Simulation summary

formula & space group & method & result & experiment \\
\hline
AlVTe2O8 & P2_1/c, monoclinic & optB88-vdW & atomic volume 13.0 Å^3/atom & volume = 13.05 Å³/atom (298 K, diffraction) \\
palladium silicide (Pd2Si) & P-62m, hexagonal & PBE+D3 & a-axis length 6.473 Å; c lattice constant 3.444 Å & a = 6.49, c = 3.43 Å (C22) \\